AgAuAs2O6 (C2/c) | r2SCAN+D3(BJ)-ATM (remark: doubtful: it includes the strain energy of another functional's geometry) | energy of mixing from AgAsO3 and AuAsO3 in the C2/c structure 7.509 meV/atom
SnGe2SeTe2 (P3m1), neutral Ge vacancy (3-fold site), 24-atom cell | PBE | mean outward shift of the defect site's first shell of neighbours -0.007 Å | largest shift of a host atom 0.375 Å
monoclinic MoReS₄ (Cm), sheet, 2-layer | PBE+D3(BJ) | work function 4.4 eV
orthorhombic Sc₃RuIr₂P₃ (Amm2), As(P) defect (next to 4 Ir, 2 Ru and 3 Sc), As doping level: 16.7% | PBEsol | density of states within about 0.4 eV of the Fermi level 0.458 states/eV per atom
orthorhombic PbSe (lead selenide) (Cmcm), sheet, 4-layer | optB88-vdW (remark: doubtful) | hole mass (harmonic mean over directions) 0.190 m_e
cubic Ta (tantalum) (Im3̄m) | PBEsol | density of states within about 0.4 eV of the Fermi level 1.268 states/eV per atom
(110) tetragonal InAlN₂ surface (I4̄2d), 8.3 Å thick | PBEsol | surface energy 1.9 J/m²
(112̄0) wurtzite magnesium selenide surface (P6₃mc), 8.4 Å thick | HSE06@PBE | electron affinity 3.2 eV
trigonal CdZn₅O₆ (P3m1), P(O) defect (site 4 of 6), sublattice concentration 1/18 | PBE (remark: doubtful) | substitution energy 4.3 eV
LuRu3B2 (P6/mmm) | PBE | calculated band gap 0.0 eV [experiment: band gap 0 eV (a metal, no gap)]
LaCu2Sn2 (P4/nmm), (100) surface, 6.7 Å film | PBEsol | work function 4.0 eV
monoclinic Al₃PSb₂ (Cm), Zn(Al) defect (next to 2 P and 2 Sb), sublattice concentration 1/15 | r2SCAN (remark: doubtful: it includes the strain energy of another functional's geometry) | substitution energy 0.8 eV